[SevenNet-l3i5+D3(BJ) (machine-learned potential)] monoclinic CF2LuSc in C2/m, monoclinic: E_f = -2.50 eV per atom
[PBEsol+D3(BJ)] monoclinic GeH3K in P2_1/m, monoclinic: mean clamped-ion dielectric constant = 3.905, static refractive index n(0) averaged over directions = 1.976
[LDA (VWN)] half-Heusler GeHfPt in F-43m, cubic, 15 GPa: calculated E_g^dir = 1.815 eV
[PBEsol] triclinic BrCdI5InTl in P1, triclinic: mean clamped-ion dielectric constant = 5.389, static refractive index n(0) averaged over directions = 2.321
[HSE06] coesite (O2Si), (100)-plane biaxial strain: +2.4%, cell clamped out of plane: calculated band gap E_g = 7.42 eV; vs expt.: unstrained O2Si (quartz, P3121): band gap 9.0 eV (approximate)
[PET-OMat-S (machine-learned potential)] YMn2Pb2 in I4/mmm (remark: not the ground state): Hill shear modulus = 22.41 GPa, VRH-averaged elastic modulus E = 58.08 GPa, elastic stiffness constant C11 = 66.86 GPa, elastic stiffness constant C12 = 43.50 GPa, elastic stiffness constant C13 = 30.62 GPa, elastic stiffness constant C33 = 84.26 GPa
[PBEsol] triclinic Cu2S3SeSi in P1, triclinic: mean density of states in a window of roughly ±0.2 eV centred on E_F = 0.766 states/eV per atom
[PBEsol] TiCu3Al2 in P4/mmm: ρ = 6.132 g/cm3, mean nearest-neighbour (NN) spacing = 2.546 Å, cell length a = 2.890 Å, c-axis lattice parameter = 9.481 Å, mean distance d_avg of the 8 nearest atoms from the Cu site = 2.585 Å
[PET-OMat-S (machine-learned potential)] trigonal Al2In4PSb5 in P3m1, trigonal, (0001) biaxial strain, ε = +1.5%: ΔE vs. the undeformed cell = 3.979 meV atom⁻¹, mean in-plane stress σ_∥ (positive = tensile) = 1.292 GPa
[PET-MAD-S 1.6 (machine-learned potential)] rhombohedral Cl6CsNb in R-3, rhombohedral, 4 GPa: volume = 24.7 Å³ per atom
[SCAN] orthorhombic AsPSiZn in I2_12_12_1, orthorhombic (remark: doubtful: it includes the strain energy of another functional's geometry): E_f = -0.30 eV per atom
[r²SCAN] orthorhombic Hf2O8TiZr in Cmm2, orthorhombic, (001) biaxial strain, ε = +2.4% (remark: without LO-TO splitting): ω_max(Γ) = 758 cm-1
[HSE06] Na2PbSnCl6 in R3, -2% uniaxial strain along [0001]: calculated E_g^dir = 4.430 eV
[RS-DDH] monoclinic GaIn4LuN6 in C2/m, monoclinic: calculated E_g^dir = 0.944 eV
[PBEsol+DMFT] Nb3Ru2Mo in Amm2: maximum long-time d-shell magnetic moment in the paramagnetic phase = 0.112 Bohr magnetons, largest equal-time local magnetic moment of any d shell = 1.772 Bohr magnetons, quasiparticle mass enhancement = 1.135
[LDA] tetragonal BaCuSn3 in I4mm, tetragonal, (100) biaxial strain, ε = -1%: mean density of states in a window of roughly ±0.2 eV centred on E_F = 0.291 states/eV per atom
[r²SCAN] orthorhombic perovskite InO3Y, (001) biaxial strain, ε = +3% (remark: without LO-TO splitting): ω_max(Γ) = 605 cm-1; vs expt.: unstrained InO3Y (P63cm): highest zone-centre phonon 611 cm⁻¹ (powder, 295 K, Raman)
[HSE06] triclinic AlCu2S3SeTl in P1, triclinic: electron band mass = 0.17 m_e
[TM] La2Ir2Au in Immm (remark: doubtful: it includes the strain energy of another functional's geometry): E_f = -0.56 eV per atom
[HSE06] rhombohedral Cd4MgS2Se3 in R3m, rhombohedral: E_f = -0.91 eV per atom
[TPSS] trigonal Rb2S4ScY in P-3m1, trigonal, using the Cs2YScS4 cell parameters: calculated band gap E_g = 2.17 eV
[HSEsol] orthorhombic BaCdInPt2 in F222, orthorhombic: mean density of states in a window of roughly ±0.2 eV centred on E_F = 0.384 states/eV per atom
[PBEsol] hexagonal C2CuGeHf4 in P-6m2, hexagonal: bulk modulus B = 158 GPa
[PET-OMAD-S (machine-learned potential)] orthorhombic AsCa2ClMg2Se2 in Imm2, orthorhombic: v_t (polycrystal) = 2.869 km/s, elastic Debye temperature θ_D = 333.5 K
[r²SCAN] trigonal AlAs3In3P in P3m1, trigonal (remark: without LO-TO splitting): ω_max(Γ) = 369 cm-1
[PET-MAD-S 1.6 (machine-learned potential)] PbFCl-type BaClF, [001]–[110] shear strain: +3.6% (remark: without LO-TO splitting): ω_max(Γ) = 280 cm-1
[LDA] Zr4InB2Se in P-6m2: E_f = -0.80 eV per atom
[HSE06] tetragonal CeScSi in I4/mmm, tetragonal (remark: doubtful): volume = 24.9 Å³ per atom; vs expt.: volume 24.26 Å³/atom (diffraction)
[LAK] Pd2Sn3 in P-3m1: mean density of states in a window of roughly ±0.2 eV centred on E_F = 0.455 states/eV per atom
[evGW@r²SCAN] orthorhombic GaIn4P3Sb2 in Imm2, orthorhombic: calculated band gap E_g = 0.60 eV
[PBEsol] rhombohedral CdTe4Zn3 in R3m, rhombohedral, +3% strain applied along the [11-20] axis: ΔE vs. the undeformed cell = 4.391 meV atom⁻¹, stress along the uniaxial loading direction (positive for tension) = 1.577 GPa
[r²SCAN] Al5Sn in Cmmm, on the lattice of Al5Ge: mean density of states in a window of roughly ±0.2 eV centred on E_F = 0.374 states/eV per atom, direction-averaged Drude plasma frequency = 11.48 eV, directionally averaged resistivity–mean free path product = 5.730 10⁻¹⁶ Ω m²